SnSi7 (Pmm2), on the lattice of GeSi7
functional: B1WC
calculated Eg^dir: 0.974 eV

SiSn (P-6m2), -0.8% biaxial strain in the (0001) plane
functional: HSE
calculated Eg^dir: 0.808 eV
E_strain: 1.745 meV per atom
mean in-plane stress (negative in compression): -1.327 GPa

tin carbide (SnC) (P4₂/mnm), +1% [001] uniaxial strain
functional: PBEsol+D3
remark: doubtful: the pseudopotential, basis or grid may have caused an error
calculated Eg^dir: 1.607 eV

MgZnSSe (P-4m2), +3% biaxial strain in the (001) plane, other dimensions held
functional: HSE
calculated Eg^dir: 2.990 eV

strontium carbonate (SrCO₃) (R3m), uniaxially strained by +2% along [11̄00], zero transverse strain
functional: BEEF-vdW
calculated Eg^dir: 4.709 eV

InGa₄PAs₄ (R3m), +1.5% (0001) biaxial strain
functional: MGGAC
calculated Eg^dir: 1.243 eV

Mg₂SnS₃O (Cm), sheared by +5.4% between the [001] and [010] axes
functional: AM05
calculated Eg^dir: 0.445 eV

Mg₃CdO₄ (Pmmm)
functional: HSE
calculated Eg^dir: 4.374 eV

CaPdTe (F4̄3m)
functional: r2SCAN0
calculated Eg^dir: 1.743 eV

La2O3 (P-3m1), at 8 GPa
functional: GW (G0W0@HSE06)
calculated Eg^dir: 5.817 eV
experiment: La2O3 (C-form, Ia-3): optical gap = 5.6 eV (film, onset of strong absorption, UV absorption edge)

Ruddlesden-Popper Sr2TiO4 (I4/mmm), +3% shear strain between [100] and [001]
functional: r2SCAN+rVV10
calculated Eg^dir: 2.551 eV

InSiS₃ (P3̄1m), -1% (0001) biaxial strain
functional: HSE06+D3
calculated Eg^dir: 3.098 eV
E_strain: 2.334 meV per atom
mean in-plane stress (negative in compression): -1.637 GPa

Sn₂PtS₃Se₃ (Cm), +2% (001) biaxial strain
functional: HSE
calculated Eg^dir: 1.742 eV

Na₂HgSnCl₆ (R3)
functional: HSE
calculated Eg^dir: 2.974 eV
directional harmonic mean hole mass ⟨1/mh*⟩⁻¹: 1.241 mₑ

chalcopyrite cadmium germanium phosphide, -3% (110) biaxial strain
functional: HSE
calculated Eg^dir: 1.623 eV
E_strain: 18.79 meV per atom
mean in-plane stress (negative in compression): -4.510 GPa
experiment: unstrained CdGeP2 (chalcopyrite, I-42d): band gap = 1.8 eV (298 K)

LiNb3O8 (Cm), at 4 GPa
functional: r²SCAN
calculated Eg^dir: 2.916 eV
experiment: LiNb3O8 (P21/c) at ambient pressure: band gap = 3.76 eV (powder, diffuse reflectance)

bismuth niobate (BiNbO₄) (Cmc2₁), (001) in-plane biaxial strain of +2%, no out-of-plane cell relaxation
functional: r²SCAN
calculated Eg^dir: 3.124 eV
experiment: BiNbO4 (P-1): optical gap = 3.36 eV (at an unstated temperature, by diffuse reflectance, on a polycrystal)

zinc hexafluorostannate (ZnSnF₆) (R3̄), -3% (0001) biaxial strain
functional: GGA-PBEsol
calculated Eg^dir: 3.769 eV

Cu2ZnSiS2Te2 (C2)
functional: HSE
calculated Eg^dir: 1.798 eV

GaAl2BAs4 (P3m1)
functional: HISS+SOC
calculated Eg^dir: 0.973 eV

BaCaO2 (P4/mmm)
functional: evGW0@r2SCAN
calculated Eg^dir: 4.325 eV

Sr₂MgTe₃ (P3̄m1)
functional: AM05
calculated Eg^dir: 1.996 eV

Tl₂ThSnS₄ (P2/m)
functional: HSE
calculated Eg^dir: 1.817 eV

CdZn₃O₄ (Pmm2)
functional: sX-LDA
calculated Eg^dir: 1.960 eV
experiment: CdZn3O4 (alloy, P63mc): band gap = 2.46 eV (film, near-band-edge luminescence)